Computed values

Formula  Space group  Case  Theory  Remark  Result  lab value
TiPt5  Cmmm  -  MACE-MPA-0 (machine-learned potential)  -  heat of formation -0.63 eV/atom  -
AlInS₃  R32  -  PET-OMAD-S (machine-learned potential)  -  single-crystal elastic constant C44 30.99 GPa; Voigt-Reuss-Hill Poisson ratio ν_VRH 0.322; longitudinal sound speed in the polycrystalline material 5.804 km s⁻¹; transverse sound velocity vt of the polycrystalline aggregate 2.973 km s⁻¹; Debye temperature (elastic) 368.5 K  -
Al₃Zn  P-6m2  -  PET-OMAD-S (machine-learned potential)  -  lowest zone-centre optic mode frequency (negative when imaginary) 35.09 cm^-1  -
CdPb₃S₄  C2/m  -  PBEsol  -  average volume per atom 24.1 Å3/atom  -
Ir₆SiGe  I-42m  -  LDA  -  density of states N(E) averaged over approximately EF ± 0.4 eV 0.637 states/eV per atom  -
RhNaRb₂I₄Br₂  C2/m  external pressure of 4 GPa  PET-OMat-S (machine-learned potential)  -  average volume per atom 31.2 Å3/atom  -
AgMg2AlTe4  I-42m  at 1.5 GPa  HSE06  -  calculated band gap 2.79 eV  -
ZnAg₂GeSe₄  I-42m  -  PBEsol  -  heat of formation -0.26 eV/atom  -
InAuLaGe₂  I-4m2  -  r²SCAN-L  doubtful: it includes the strain energy of another functional's geometry  heat of formation -0.44 eV/atom  -
SnNi₃  P6₃/mmc  uniaxial strain ∥ [1-100]: +2.4%, transverse dimensions constant  r²SCAN+SOC  -  density of states N(E) averaged over approximately EF ± 0.2 eV 0.603 states/eV per atom; E_strain 6.208 meV atom⁻¹; stress along the uniaxial loading direction (positive for tension) 6.395 GPa  -
Zr₃SeS₅  R3  +0.5% isotropic strain within the (0001) plane  rVV10  -  E_strain 0.535 meV atom⁻¹; mean biaxial stress (tension positive) 0.720 GPa  -
ScLuLa₂O₆  P2₁/c  -  r²SCAN+D3(BJ)-ATM  doubtful: it includes the strain energy of another functional's geometry  heat of formation -3.85 eV/atom  -
trirutile-type magnesium ditantalate  -  -3% isotropic strain within the (001) plane  PBEsol  without LO-TO splitting  top zone-centre optical mode 918 cm^-1  -
ilmenite-type NiMnO₃  -  -2% isotropic strain within the (0001) plane  r²SCAN  -  average volume per atom 9.1 Å3/atom  -
Sn₃NbS₈  P-3m1  external pressure of 0.5 GPa  mBEEF  -  density of states N(E) averaged over approximately EF ± 0.4 eV 0.289 states/eV per atom  -
Pd₂Ni₃Co  P2/m  -  HISS  doubtful: the cell isn't fully relaxed  calculated band gap 0.00 eV  -
CrFe₂Ti  P4/mmm  -  MACE-MPA-0 (machine-learned potential)  -  isotropic shear modulus μ (Hill approximation) 77.47 GPa; Hill-averaged Young's modulus 197.0 GPa; single-crystal elastic constant C11 224.8 GPa; single-crystal elastic constant C12 110.1 GPa; single-crystal elastic constant C13 100.6 GPa; single-crystal elastic constant C33 220.9 GPa  -
β-cristobalite-type GeO2  I-42d  -  GW (G0W0@r²SCAN)  -  calculated Eg (direct) 7.150 eV  GeO2 (rutile, P42/mnm): band gap = 4.68 eV (10 K, optical absorption)
GaCo₃Mg₂  R-3m  -2% isotropic strain within the (0001) plane  r²SCAN  -  average volume per atom 13.5 Å3/atom  -
Pb₂ZnMgBr₈  C2/m  -  LDA  -  average electron effective mass 0.54 mₑ  -
In₅Al₃Pd₄  P-43m  -  HSE06  doubtful: it includes the strain energy of another functional's geometry  heat of formation -0.55 eV/atom  -
InHf₄PC₂  P-6m2  -  HSE06  -  average volume per atom 16.4 Å3/atom  -
SnCdCuAgSeS₃  P1  -  PET-MAD-S 1.6 (machine-learned potential)  -  lowest zone-centre optic mode frequency (negative when imaginary) 37.52 cm^-1  -
CaSbO₂Cl  P2₁/m  -2% isotropic strain within the (001) plane  PBEsol+D3(BJ)  -  E_strain 4.849 meV atom⁻¹; mean biaxial stress (tension positive) -2.055 GPa  -